Relaxed structures from a DFT study of Ga on Pb's site in PbSe (Fm-3m)

They can include metastable forms and reference structures, such as a clean host or a free molecule. Learned potentials proposed many of the starting structures, and made any amorphous part.

A periodic cell (GaPb26Se27, charge -1), relaxed in r2SCAN+rVV10:
54
Lattice="9.2109 0 -9.2109 0 9.2109 -9.2109 9.2109 9.2109 0" pbc="T T T"
Ga 9.221 9.224 -18.412
Pb 15.386 15.38 -18.414
Se 9.204 9.209 -15.354
Se 12.277 12.286 -15.365
Se 15.342 15.343 -15.35
Se 9.219 6.126 -12.297
Pb 12.292 6.149 -12.276
Pb 6.165 6.156 -12.264
Se 6.142 9.21 -12.292
Pb 9.224 9.214 -12.297
Se 12.302 9.21 -12.308
Pb 6.159 12.268 -12.27
Se 9.22 12.293 -12.298
Pb 12.282 12.276 -12.284
Se 15.357 12.288 -12.284
Se 12.292 15.345 -12.299
Pb 9.225 15.379 -12.252
Pb 6.167 3.047 -9.212
Se 9.211 3.062 -9.219
Se 6.132 6.126 -9.212
Pb 9.217 6.126 -9.208
Se 12.287 6.125 -9.228
Pb 3.05 6.169 -9.213
Se 3.077 9.209 -9.229
Pb 6.13 9.214 -9.206
Se 9.207 9.203 -9.224
Pb 12.297 9.214 -9.217
Se 15.34 9.211 -9.21
Se 6.133 12.296 -9.21
Pb 9.21 12.297 -9.217
Se 12.29 12.293 -9.228
Se 9.212 15.346 -9.219
Pb 6.166 0.001 -6.163
Pb 9.206 3.048 -6.17
Se 3.066 6.13 -6.155
Pb 0.002 6.168 -6.164
Pb 12.273 6.156 -6.153
Pb 3.047 9.215 -6.171
Pb 12.266 12.269 -6.161
Se 6.132 3.078 -6.139
Se 9.204 6.125 -6.142
Pb 6.151 6.15 -6.142
Se 6.122 9.21 -6.132
Pb 9.208 9.214 -6.129
Se 12.281 9.208 -6.146
Pb 6.143 12.273 -6.146
Se 9.204 12.293 -6.141
Se 3.084 3.074 -3.088
Se 6.147 6.134 -3.074
Se 9.22 9.21 -3.09
Pb 3.052 0.002 -3.049
Pb 0.008 3.049 -3.047
Pb 6.176 9.214 -3.042
Pb 3.043 3.048 -0.008

A periodic cell (GaPb26Se27, charge +1), relaxed in r2SCAN+rVV10 with forces of up to 0.14 eV/Å left:
54
Lattice="9.2109 0 -9.2109 0 9.2109 -9.2109 9.2109 9.2109 0" pbc="T T T"
Pb 12.315 12.295 -18.373
Se 9.233 9.205 -15.519
Se 12.237 12.278 -15.401
Se 15.319 15.345 -15.436
Pb 6.161 9.214 -15.344
Pb 9.269 12.302 -15.33
Pb 12.353 15.353 -15.286
Se 6.071 9.194 -12.36
Se 9.153 12.259 -12.358
Se 15.284 12.252 -12.351
Pb 6.179 6.136 -12.251
Se 9.147 6.13 -12.339
Pb 3.086 9.213 -12.268
Pb 9.247 9.226 -12.298
Se 12.221 9.201 -12.301
Se 12.205 15.343 -12.319
Pb 6.186 12.286 -12.245
Pb 12.33 12.287 -12.244
Se 9.136 2.277 -9.29
Se 6.087 6.129 -9.279
Se 9.084 9.262 -9.34
Se 6.067 12.259 -9.275
Se 9.133 16.121 -9.289
Pb 6.19 2.985 -9.175
Pb 3.122 6.139 -9.167
Se 12.189 6.141 -9.246
Pb 15.39 6.231 -9.174
Pb 9.243 6.294 -9.186
Se 2.91 9.205 -9.194
Pb 6.128 9.226 -9.183
Pb 12.345 9.218 -9.156
Se 15.212 9.198 -9.243
Pb 9.25 12.247 -9.178
Se 12.193 12.266 -9.249
Ga 0.505 9.201 -8.717
Se 6.11 3.053 -6.22
Se 3.026 6.134 -6.191
Se 9.179 6.146 -6.242
Se 6.127 9.199 -6.205
Se 12.271 9.203 -6.154
Se 9.179 12.265 -6.237
Pb 3.143 3.083 -6.077
Pb 0.055 6.135 -6.097
Pb 6.19 6.145 -6.101
Pb 9.273 9.219 -6.082
Pb 6.188 12.285 -6.102
Pb 3.217 9.219 -6.008
Se 9.179 9.201 -3.223
Se 2.996 3.055 -3.106
Se 6.08 6.138 -3.134
Pb 3.118 6.147 -3.032
Pb 9.261 6.236 -3.045
Pb 6.231 9.219 -2.995
Pb 9.256 12.196 -3.032

A periodic cell (GaPb26Se27, atomic moments summing to 0.7 μB), relaxed in r2SCAN+rVV10:
54
Lattice="9.2109 0 -9.2109 0 9.2109 -9.2109 9.2109 9.2109 0" pbc="T T T"
Se 9.223 9.219 -15.515
Se 12.284 12.286 -15.363
Se 15.358 15.364 -15.383
Pb 12.299 15.359 -15.35
Pb 9.215 3.06 -12.259
Pb 6.149 6.143 -12.286
Se 9.198 6.158 -12.298
Pb 12.286 6.153 -12.269
Se 6.13 9.216 -12.308
Pb 9.203 9.214 -12.306
Se 12.256 9.218 -12.277
Se 9.204 12.276 -12.292
Pb 12.283 12.284 -12.277
Se 15.343 12.282 -12.305
Pb 9.218 15.372 -12.265
Se 12.267 15.361 -12.29
Se 9.212 2.911 -9.227
Pb 6.179 3.064 -9.22
Pb 12.27 3.075 -9.208
Pb 9.222 6.058 -9.217
Pb 3.064 6.158 -9.207
Se 6.141 6.162 -9.238
Se 12.271 6.167 -9.221
Ga 0.037 9.163 -9.159
Se 2.921 9.223 -9.215
Pb 6.12 9.217 -9.233
Se 9.201 9.239 -9.24
Pb 12.331 9.222 -9.188
Se 15.469 9.218 -9.235
Se 6.148 12.276 -9.234
Pb 9.228 12.318 -9.216
Se 12.274 12.281 -9.222
Pb 6.174 15.368 -9.221
Se 9.207 15.595 -9.229
Pb 6.18 0.01 -6.169
Se 6.151 3.071 -6.169
Pb 9.23 3.072 -6.168
Pb 6.167 6.15 -6.15
Pb 0.021 6.153 -6.161
Se 3.073 6.151 -6.154
Se 9.217 6.161 -6.168
Se 6.153 9.218 -6.179
Se 12.281 9.218 -6.154
Pb 6.163 12.286 -6.154
Se 9.219 12.281 -6.165
Pb 3.084 3.081 -6.141
Pb 3.092 9.22 -6.131
Pb 9.238 9.22 -6.1
Se 3.058 3.073 -3.075
Pb 6.149 3.076 -3.077
Se 6.129 6.15 -3.096
Pb 6.157 9.219 -3.074
Pb 3.052 0.01 -3.043
Se 9.197 9.218 -2.986

A periodic cell (GaPb26Se27, atomic moments summing to 0.6 μB), relaxed in r2SCAN+rVV10:
54
Lattice="9.2109 0 -9.2109 0 9.2109 -9.2109 9.2109 9.2109 0" pbc="T T T"
Pb 12.335 12.32 -18.365
Pb 15.437 15.406 -18.378
Ga 9.514 9.231 -18.107
Se 9.184 9.207 -15.534
Se 12.226 12.286 -15.409
Se 15.3 15.345 -15.425
Pb 6.213 9.225 -15.328
Pb 12.38 9.23 -15.268
Pb 9.277 12.325 -15.309
Pb 12.344 15.373 -15.294
Se 6.059 9.203 -12.365
Se 9.139 6.133 -12.346
Se 12.21 9.201 -12.329
Se 9.147 12.263 -12.347
Se 15.289 12.266 -12.347
Se 12.209 15.343 -12.333
Pb 9.263 3.04 -12.192
Pb 6.186 6.16 -12.243
Pb 12.335 6.155 -12.221
Pb 3.098 9.224 -12.212
Pb 9.253 9.222 -12.245
Pb 6.195 12.29 -12.238
Pb 12.336 12.291 -12.218
Pb 9.264 15.406 -12.201
Se 9.161 2.649 -9.263
Se 6.084 6.134 -9.285
Se 12.197 6.145 -9.264
Se 9.126 9.204 -9.309
Se 15.287 9.204 -9.259
Se 6.085 12.26 -9.281
Se 12.197 12.272 -9.26
Se 9.155 15.67 -9.27
Pb 6.24 3.046 -9.167
Pb 3.132 6.155 -9.154
Pb 9.262 6.187 -9.175
Se 2.87 9.202 -9.239
Pb 6.197 9.22 -9.179
Pb 9.268 12.438 -9.168
Pb 12.367 9.231 -9.145
Se 6.092 3.064 -6.214
Se 3.016 6.133 -6.196
Se 9.158 6.151 -6.23
Se 6.095 9.204 -6.215
Se 12.238 9.208 -6.183
Se 9.164 12.281 -6.232
Pb 3.136 3.087 -6.078
Pb 0.063 6.149 -6.088
Pb 6.206 6.157 -6.096
Pb 9.283 9.232 -6.079
Pb 6.208 12.293 -6.094
Se 9.165 9.205 -3.158
Se 2.998 3.061 -3.119
Se 6.079 6.134 -3.136
Pb 6.231 9.222 -2.996

A periodic cell (GaPb26Se27, atomic moments summing to 0.6 μB), relaxed in r2SCAN+rVV10 with forces of up to 0.13 eV/Å left:
54
Lattice="9.2109 0 -9.2109 0 9.2109 -9.2109 9.2109 9.2109 0" pbc="T T T"
Se 9.196 9.202 -15.505
Pb 9.251 12.303 -15.361
Se 12.276 12.283 -15.4
Se 15.35 15.346 -15.406
Pb 12.313 15.362 -15.354
Pb 6.171 6.148 -12.292
Se 9.202 6.136 -12.327
Se 6.127 9.205 -12.33
Pb 9.216 9.214 -12.309
Se 12.271 9.21 -12.32
Pb 6.178 12.283 -12.286
Se 9.2 12.262 -12.329
Pb 12.315 12.277 -12.271
Se 15.342 12.275 -12.333
Se 12.268 15.349 -12.321
Pb 9.241 15.393 -12.26
Se 6.151 6.142 -9.264
Se 12.274 6.157 -9.251
Pb 6.084 9.212 -9.25
Se 9.248 9.205 -9.29
Se 6.144 12.261 -9.265
Se 12.266 12.273 -9.251
Se 9.202 15.655 -9.254
Se 9.207 2.683 -9.248
Pb 6.2 3.078 -9.216
Pb 3.077 6.187 -9.216
Pb 9.24 6.18 -9.224
Se 3.057 9.21 -9.238
Pb 12.286 9.227 -9.212
Se 15.48 9.198 -9.245
Pb 3.078 12.269 -9.211
Pb 9.246 12.377 -9.21
Pb 6.168 15.35 -9.222
Ga 18.188 9.21 -8.979
Se 6.141 3.066 -6.197
Se 3.065 6.142 -6.186
Pb 6.172 6.146 -6.15
Se 9.207 6.147 -6.204
Pb 3.113 9.22 -6.17
Se 6.131 9.205 -6.177
Se 12.281 9.212 -6.174
Se 9.209 12.269 -6.209
Pb 3.112 3.082 -6.135
Pb 0.031 6.142 -6.147
Pb 9.244 9.217 -6.118
Pb 15.351 9.214 -6.148
Pb 6.178 12.287 -6.147
Se 3.052 3.068 -3.112
Se 6.135 6.135 -3.119
Pb 3.1 6.162 -3.07
Pb 6.173 9.215 -3.114
Se 9.202 9.202 -3.112
Pb 3.046 0.005 -3.043
Pb 0.033 3.034 -3.029

A periodic cell (GaPb26Se27, charge -1), relaxed in r2SCAN+rVV10:
54
Lattice="9.2109 0 -9.2109 0 9.2109 -9.2109 9.2109 9.2109 0" pbc="T T T"
Pb 12.299 12.277 -18.367
Pb 15.42 15.392 -18.36
Ga 9.281 9.233 -18.292
Se 9.142 9.203 -15.425
Se 12.21 12.276 -15.404
Se 15.278 15.336 -15.392
Pb 9.257 6.175 -15.316
Pb 6.21 9.222 -15.313
Pb 12.309 9.225 -15.315
Pb 9.25 12.278 -15.317
Pb 15.405 12.287 -15.294
Pb 12.318 15.381 -15.303
Se 9.15 6.128 -12.344
Se 6.067 9.199 -12.334
Pb 9.261 9.225 -12.264
Se 12.23 9.203 -12.345
Se 9.149 12.296 -12.347
Se 15.288 12.276 -12.327
Se 12.222 15.338 -12.338
Pb 9.259 3.056 -12.196
Pb 6.199 6.163 -12.205
Pb 12.329 6.161 -12.216
Pb 3.093 9.224 -12.196
Pb 15.424 9.225 -12.197
Pb 6.197 12.285 -12.209
Pb 12.323 12.29 -12.21
Pb 9.263 15.391 -12.196
Se 9.143 3.039 -9.252
Se 12.21 6.118 -9.262
Se 2.98 9.203 -9.257
Se 9.109 9.185 -9.294
Se 15.25 9.206 -9.251
Se 6.049 12.288 -9.253
Se 12.201 12.283 -9.262
Se 9.143 15.336 -9.255
Se 6.052 6.122 -9.25
Pb 9.239 6.127 -9.166
Pb 3.085 6.186 -9.152
Pb 6.137 9.222 -9.151
Pb 12.307 9.226 -9.168
Pb 9.237 12.316 -9.169
Pb 6.21 3.059 -9.148
Se 6.06 3.065 -6.181
Se 3.003 6.127 -6.189
Se 9.141 6.124 -6.188
Se 6.056 9.2 -6.173
Se 12.216 9.203 -6.19
Se 9.14 12.289 -6.193
Pb 3.104 3.077 -6.089
Pb 6.195 6.158 -6.08
Pb 9.249 9.227 -6.101
Se 9.152 9.209 -3.155
Se 3.008 3.066 -3.132
Se 6.077 6.123 -3.115

A periodic cell (GaPb26Se27, charge -1), relaxed in r2SCAN+rVV10:
54
Lattice="9.2109 0 -9.2109 0 9.2109 -9.2109 9.2109 9.2109 0" pbc="T T T"
Pb 12.318 12.271 -18.368
Pb 15.439 15.392 -18.362
Se 9.154 9.197 -15.445
Se 12.223 12.282 -15.413
Se 15.287 15.342 -15.402
Pb 6.235 9.228 -15.312
Pb 12.336 9.231 -15.307
Pb 9.272 12.271 -15.323
Pb 12.334 15.385 -15.307
Se 9.166 6.113 -12.362
Se 12.245 9.204 -12.355
Se 9.164 12.283 -12.362
Se 6.08 9.205 -12.346
Pb 9.285 9.22 -12.269
Se 15.301 12.284 -12.336
Se 12.236 15.341 -12.35
Pb 6.222 6.167 -12.212
Pb 12.346 6.158 -12.219
Pb 3.118 9.226 -12.196
Pb 15.455 9.226 -12.189
Pb 6.221 12.289 -12.211
Pb 12.346 12.293 -12.219
Pb 9.281 15.389 -12.203
Se 9.153 3.033 -9.274
Se 6.064 6.112 -9.262
Se 12.219 6.112 -9.275
Se 2.979 9.197 -9.271
Se 9.112 9.179 -9.313
Se 15.256 9.198 -9.258
Se 6.062 12.283 -9.263
Se 12.215 12.277 -9.275
Se 9.153 15.331 -9.273
Pb 6.228 3.051 -9.152
Pb 9.258 6.114 -9.177
Pb 3.104 6.175 -9.157
Pb 12.324 9.219 -9.163
Pb 9.258 12.299 -9.175
Ga 0.135 9.217 -9.087
Pb 6.162 9.22 -9.148
Se 6.075 3.072 -6.191
Se 3.015 6.131 -6.201
Se 9.153 6.114 -6.209
Se 6.071 9.207 -6.183
Se 12.223 9.207 -6.205
Se 9.151 12.279 -6.211
Pb 3.123 3.082 -6.096
Pb 0.064 6.176 -6.114
Pb 6.216 6.164 -6.086
Pb 9.272 9.222 -6.105
Pb 6.213 12.294 -6.086
Se 9.169 9.198 -3.169
Se 3.025 3.07 -3.139
Se 6.091 6.127 -3.125
Pb 0.07 3.051 -2.992

A periodic cell (GaPb26Se27, atomic moments summing to 0.7 μB), relaxed in r2SCAN+rVV10:
54
Lattice="9.2109 0 -9.2109 0 9.2109 -9.2109 9.2109 9.2109 0" pbc="T T T"
Ga 9.241 9.226 -18.39
Se 9.222 9.212 -15.499
Pb 6.18 9.212 -15.382
Se 12.285 12.277 -15.356
Se 15.358 15.355 -15.375
Pb 12.294 15.356 -15.345
Pb 9.212 3.057 -12.253
Se 9.197 6.147 -12.29
Pb 12.278 6.146 -12.271
Se 6.123 9.207 -12.302
Pb 9.197 9.209 -12.308
Se 12.259 9.211 -12.279
Pb 6.145 12.281 -12.284
Se 9.199 12.264 -12.288
Pb 12.281 12.282 -12.272
Se 15.341 12.273 -12.299
Pb 15.353 15.349 -12.285
Pb 9.21 15.361 -12.258
Se 12.264 15.357 -12.279
Pb 3.043 9.212 -12.248
Se 9.211 2.845 -9.219
Pb 6.179 3.06 -9.218
Pb 12.269 3.069 -9.2
Se 6.141 6.149 -9.233
Pb 9.222 6.085 -9.219
Pb 3.052 6.153 -9.2
Se 12.272 6.154 -9.213
Se 2.924 9.212 -9.207
Pb 6.115 9.208 -9.229
Se 9.202 9.204 -9.228
Pb 12.33 9.217 -9.19
Se 15.466 9.207 -9.234
Se 6.142 12.262 -9.232
Se 12.274 12.271 -9.211
Pb 9.226 12.358 -9.206
Pb 6.174 15.36 -9.219
Se 9.205 15.556 -9.223
Se 6.149 3.063 -6.163
Pb 9.228 3.07 -6.161
Pb 6.163 6.146 -6.154
Pb 0.013 6.153 -6.165
Se 9.218 6.152 -6.161
Se 6.151 9.21 -6.167
Pb 6.164 12.281 -6.152
Se 9.22 12.271 -6.156
Pb 3.089 3.078 -6.133
Se 3.072 6.145 -6.146
Pb 3.087 9.213 -6.13
Pb 9.237 9.214 -6.095
Se 12.284 9.213 -6.143
Se 3.054 3.062 -3.068
Se 6.129 6.144 -3.089
Pb 6.145 9.211 -3.072
Se 9.193 9.206 -2.971

A periodic cell (GaPb63Se64, charge -1), relaxed in r2SCAN+rVV10:
128
Lattice="-12.2813 0 12.2813 0 12.2813 12.2813 -12.2813 12.2813 0" pbc="T T T"
Pb -3.044 3.046 0.004
Pb -6.14 6.142 0.002
Pb -3.044 0.002 3.049
Pb -0.001 3.047 3.047
Pb -12.28 9.24 3.049
Pb -9.235 12.284 3.047
Se -3.071 3.071 3.073
Se -6.141 6.143 3.074
Se -9.21 9.213 3.072
Se -12.281 12.284 3.057
Pb -6.139 0.002 6.143
Se -6.14 3.073 6.142
Pb -12.28 6.142 6.143
Se -9.209 6.143 6.142
Pb -6.139 6.143 6.143
Se -3.07 6.143 6.144
Pb 0.002 6.143 6.144
Pb -15.344 9.218 6.146
Se -12.279 9.211 6.142
Pb -9.213 9.218 6.143
Se -6.138 9.212 6.144
Se -15.351 12.283 6.144
Pb -12.279 12.283 6.093
Se -9.207 12.283 6.139
Pb -6.138 12.283 6.143
Pb -15.346 15.349 6.145
Pb -9.214 15.349 6.141
Se -12.28 15.355 6.14
Pb -12.278 3.045 9.239
Se -9.209 3.071 9.211
Pb -15.342 6.142 9.22
Se -12.278 6.142 9.211
Pb -9.213 6.143 9.217
Se -6.137 6.143 9.212
Pb -18.417 9.218 9.219
Se -15.349 9.211 9.214
Pb -12.276 9.219 9.22
Se -9.205 9.212 9.211
Pb -6.135 9.219 9.22
Se -3.065 9.215 9.217
Pb -21.515 12.284 9.239
Se -18.418 12.283 9.212
Pb -15.34 12.283 9.223
Se -12.279 12.282 9.21
Pb -9.213 12.283 9.218
Se -6.136 12.283 9.21
Pb -18.419 15.348 9.217
Pb -12.278 15.347 9.219
Pb -6.137 15.348 9.217
Se -15.351 15.355 9.212
Se -9.207 15.355 9.21
Pb -15.342 18.424 9.221
Se -12.278 18.424 9.211
Pb -9.213 18.424 9.217
Pb -9.236 3.047 12.282
Se -12.281 3.058 12.283
Se -15.353 6.142 12.285
Pb -12.28 6.091 12.283
Se -9.208 6.142 12.282
Pb -6.139 6.143 12.283
Pb -21.516 9.24 12.284
Se -18.421 9.211 12.285
Pb -15.343 9.219 12.287
Se -12.279 9.21 12.284
Pb -9.214 9.22 12.283
Se -6.137 9.211 12.284
Ga -24.556 12.293 12.294
Se -21.505 12.284 12.283
Pb -18.471 12.283 12.284
Se -15.352 12.282 12.284
Pb -12.281 12.282 12.282
Se -9.212 12.282 12.28
Pb -6.09 12.283 12.283
Se -3.059 12.283 12.285
Pb -15.345 15.347 12.285
Pb -9.217 15.346 12.281
Se -18.423 15.355 12.283
Se -12.281 15.351 12.282
Se -6.139 15.355 12.283
Se -15.353 18.423 12.285
Se -9.207 18.423 12.282
Pb -12.28 18.474 12.284
Pb -15.32 21.522 12.288
Se -12.278 21.503 12.286
Pb -9.216 6.143 15.347
Pb -6.14 9.218 15.35
Pb -15.345 12.283 15.35
Pb -9.219 12.283 15.344
Pb -18.423 15.348 15.349
Pb -12.283 15.346 15.347
Pb -6.142 15.348 15.348
Pb -9.216 18.424 15.347
Pb -15.346 6.143 15.35
Se -12.281 6.142 15.356
Pb -18.421 9.219 15.351
Se -15.352 9.212 15.359
Pb -12.281 9.22 15.35
Se -9.209 9.211 15.355
Se -18.423 12.283 15.356
Se -12.282 12.282 15.35
Se -6.142 12.283 15.354
Se -21.493 15.353 15.352
Se -15.354 15.355 15.356
Se -9.211 15.355 15.353
Se -18.422 18.423 15.355
Pb -15.346 18.424 15.35
Se -12.281 18.423 15.356
Se -15.35 21.495 15.356
Pb -15.343 9.219 18.428
Se -12.279 9.211 18.426
Pb -9.214 9.218 18.424
Se -15.352 12.283 18.426
Se -9.209 12.283 18.421
Pb -15.346 15.348 18.425
Pb -9.215 15.348 18.422
Se -18.421 15.354 18.423
Se -12.28 15.355 18.424
Se -21.49 18.424 18.423
Pb -18.42 18.424 18.424
Se -15.351 18.423 18.425
Se -18.42 21.493 18.425
Pb -12.28 12.283 18.472
Pb -15.32 12.284 21.524
Se -12.278 12.283 21.502
Se -15.348 15.352 21.496
Se -18.419 18.423 21.493
Pb -24.557 21.523 21.525
Se -21.489 21.496 21.494

A periodic cell (GaPb63Se64, charge +1), relaxed in r2SCAN+rVV10:
128
Lattice="-12.2813 0 12.2813 0 12.2813 12.2813 -12.2813 12.2813 0" pbc="T T T"
Pb -9.184 9.217 0.033
Se -12.211 12.294 2.975
Pb -6.113 3.084 3.106
Se -3.049 3.078 3.085
Pb -9.175 6.15 3.108
Se -6.12 6.152 3.091
Pb -12.249 9.218 3.097
Se -9.192 9.223 3.091
Pb -6.106 9.212 3.108
Se -12.264 9.233 6.122
Se -15.331 12.295 6.141
Se -12.264 15.358 6.121
Pb -9.179 3.085 6.169
Se -6.123 3.083 6.162
Pb -12.258 6.147 6.18
Se -9.194 6.153 6.163
Pb -6.111 6.152 6.174
Se -3.047 6.153 6.159
Pb -15.335 9.228 6.164
Pb -9.178 9.213 6.177
Se -6.123 9.222 6.162
Pb -18.388 12.293 6.18
Se -9.199 12.294 6.188
Pb -15.335 15.361 6.164
Pb -12.251 12.295 6.256
Se -9.201 3.079 9.234
Pb -15.329 6.144 9.237
Se -12.266 6.146 9.236
Pb -9.19 6.151 9.233
Se -6.126 6.154 9.238
Pb -18.402 9.227 9.232
Se -15.337 9.225 9.23
Pb -12.265 9.196 9.199
Se -9.203 9.224 9.235
Pb -6.115 9.225 9.234
Se -3.056 9.232 9.23
Se -18.428 12.295 9.237
Pb -15.355 12.296 9.212
Se -12.281 12.296 9.181
Se -6.13 12.294 9.223
Pb -18.403 15.361 9.232
Se -15.337 15.366 9.229
Pb -12.265 15.398 9.198
Se -9.203 15.365 9.235
Pb -15.33 18.446 9.236
Se -12.266 18.445 9.234
Pb -9.172 12.295 9.258
Se -12.282 2.351 12.283
Pb -18.383 6.146 12.307
Se -15.329 6.145 12.301
Se -9.217 6.16 12.304
Pb -12.26 6.26 12.304
Se -18.442 9.231 12.303
Pb -15.365 9.195 12.302
Se -12.281 9.16 12.284
Pb -9.156 9.226 12.308
Se -6.115 9.22 12.303
Pb -3.054 9.312 12.311
Pb -18.31 12.294 12.317
Se -15.385 12.295 12.285
Pb -12.245 12.3 12.32
Se -9.292 12.295 12.302
Pb -6.098 12.294 12.308
Se -3.179 12.294 12.301
Pb -3.054 15.277 12.311
Pb -21.469 15.369 12.315
Se -18.443 15.357 12.303
Pb -15.366 15.397 12.302
Se -12.281 15.436 12.283
Pb -9.156 15.364 12.309
Se -6.115 15.368 12.303
Pb -12.259 18.338 12.304
Pb -18.386 18.442 12.307
Se -15.33 18.444 12.3
Se -9.216 18.43 12.304
Se -12.281 22.235 12.281
Se -21.589 12.294 12.354
Ga -24.011 12.293 12.834
Se -12.26 6.16 15.348
Se -12.263 12.295 15.273
Pb -3.074 12.294 15.337
Se -12.26 18.43 15.348
Pb -15.33 6.15 15.376
Se -15.329 9.223 15.364
Pb -12.255 9.226 15.408
Se -9.195 9.227 15.37
Se -18.377 12.293 15.368
Pb -15.307 12.294 15.395
Pb -9.185 12.294 15.379
Se -6.121 12.294 15.377
Pb -24.53 15.37 15.376
Se -21.474 15.364 15.372
Pb -18.388 15.374 15.388
Se -15.33 15.365 15.364
Pb -12.255 15.365 15.408
Se -9.194 15.36 15.37
Pb -21.457 18.436 15.388
Se -18.402 18.435 15.372
Pb -15.331 18.438 15.376
Pb -18.394 21.501 15.387
Se -15.33 21.51 15.366
Pb -21.367 12.293 15.479
Se -12.263 9.222 18.449
Se -15.344 12.294 18.438
Se -9.19 12.294 18.443
Se -18.404 15.365 18.443
Se -12.263 15.368 18.45
Se -21.476 18.436 18.443
Se -15.328 18.435 18.441
Se -18.404 21.505 18.443
Pb -15.333 9.225 18.452
Pb -18.37 12.293 18.478
Pb -12.26 12.295 18.467
Pb -21.459 15.375 18.458
Pb -15.333 15.363 18.452
Pb -24.54 18.443 18.459
Pb -18.392 18.434 18.455
Pb -21.46 21.502 18.45
Se -12.267 12.295 21.386
Pb -12.255 9.312 21.509
Pb -15.303 12.294 21.545
Pb -9.23 12.294 21.491
Pb -12.255 15.277 21.51
Pb -18.396 15.363 21.514
Se -15.337 15.358 21.511
Pb -21.471 18.438 21.514
Se -18.407 18.436 21.519
Se -21.482 21.51 21.515

A periodic cell (GaPb63Se64, atomic moments summing to 0.6 μB), relaxed in r2SCAN+rVV10:
128
Lattice="-12.2813 0 12.2813 0 12.2813 12.2813 -12.2813 12.2813 0" pbc="T T T"
Pb -2.998 3.04 0.042
Pb -9.183 9.22 0.046
Se -12.233 12.297 2.917
Pb -6.093 3.079 3.11
Se -3.031 3.08 3.102
Pb -9.166 6.153 3.11
Se -6.101 6.152 3.105
Pb -12.231 9.22 3.093
Se -9.169 9.221 3.107
Pb -15.309 12.295 3.076
Pb -9.166 3.078 6.183
Se -6.102 3.081 6.174
Pb -12.24 6.15 6.188
Se -9.17 6.152 6.176
Pb -6.087 6.152 6.188
Se -3.026 6.152 6.174
Pb -15.305 9.223 6.178
Se -12.24 9.23 6.165
Pb -9.165 9.223 6.184
Se -6.101 9.222 6.175
Pb -18.373 12.293 6.185
Se -15.311 12.293 6.158
Pb -12.232 12.296 6.2
Se -9.182 12.293 6.173
Pb -15.307 15.363 6.179
Se -12.24 15.358 6.165
Se -9.174 3.08 9.245
Se -12.241 6.147 9.249
Se -15.314 9.225 9.244
Pb -12.239 9.212 9.243
Se -9.175 9.223 9.244
Se -3.031 9.227 9.244
Pb -21.482 12.295 9.249
Se -18.4 12.293 9.247
Pb -15.321 12.293 9.237
Se -12.258 12.293 9.181
Se -6.108 12.293 9.238
Se -15.313 15.361 9.244
Pb -12.238 15.382 9.249
Se -9.175 15.364 9.244
Pb -15.308 18.441 9.25
Se -12.242 18.441 9.247
Pb -12.233 3.039 9.278
Pb -15.305 6.147 9.251
Pb -9.167 6.151 9.255
Se -6.102 6.152 9.25
Pb -18.379 9.224 9.252
Pb -6.092 9.223 9.255
Pb -9.16 12.295 9.26
Pb -18.378 15.363 9.25
Se -12.235 2.822 12.324
Se -15.309 6.147 12.316
Pb -12.231 6.136 12.325
Pb -18.369 6.15 12.317
Se -9.183 6.151 12.318
Se -18.394 9.229 12.317
Pb -15.314 9.213 12.318
Se -12.251 9.166 12.306
Pb -9.161 9.23 12.322
Se -6.102 9.223 12.317
Se -21.643 12.295 12.325
Pb -18.358 12.296 12.326
Se -15.378 12.293 12.299
Pb -12.226 12.314 12.331
Se -9.224 12.295 12.308
Pb -6.025 12.296 12.322
Se -3.03 12.294 12.313
Pb -21.454 15.377 12.326
Se -18.392 15.358 12.317
Pb -15.308 15.382 12.319
Se -12.251 15.4 12.306
Pb -9.163 15.368 12.322
Se -6.101 15.364 12.317
Pb -18.37 18.445 12.318
Se -15.31 18.441 12.316
Se -9.182 18.438 12.318
Pb -12.232 18.512 12.325
Pb -15.274 21.552 12.323
Se -12.236 21.705 12.32
Ga -24.247 12.354 12.595
Se -12.25 12.295 15.334
Pb -15.303 6.152 15.391
Se -12.24 6.151 15.375
Pb -18.373 9.223 15.393
Se -15.313 9.223 15.382
Pb -12.235 9.23 15.395
Se -9.171 9.223 15.387
Pb -21.415 12.294 15.425
Se -18.386 12.293 15.375
Pb -15.298 12.295 15.397
Pb -9.165 12.295 15.392
Se -6.105 12.293 15.38
Pb -24.513 15.378 15.386
Se -21.451 15.366 15.388
Pb -18.372 15.365 15.395
Se -15.313 15.364 15.383
Pb -12.236 15.368 15.393
Se -9.171 15.364 15.387
Pb -21.446 18.438 15.392
Se -18.381 18.434 15.387
Pb -15.302 18.437 15.393
Se -12.24 18.437 15.375
Pb -18.374 21.509 15.391
Se -15.312 21.506 15.383
Se -15.32 12.293 18.449
Pb -15.303 9.224 18.465
Se -12.24 9.223 18.455
Pb -18.365 12.293 18.475
Pb -12.235 12.295 18.531
Se -9.177 12.293 18.453
Pb -21.444 15.364 18.467
Se -18.382 15.362 18.456
Pb -15.304 15.363 18.465
Se -12.24 15.363 18.456
Pb -24.522 18.445 18.469
Se -21.452 18.434 18.457
Pb -18.368 18.433 18.47
Se -15.308 18.433 18.455
Pb -21.447 21.509 18.465
Se -18.383 21.503 18.455
Se -12.245 12.293 21.526
Pb -18.374 15.363 21.535
Se -15.313 15.359 21.526
Pb -21.446 18.437 21.537
Se -18.383 18.434 21.531
Se -21.456 21.506 21.527
Pb -15.272 12.294 21.567
Pb -24.516 21.551 21.565
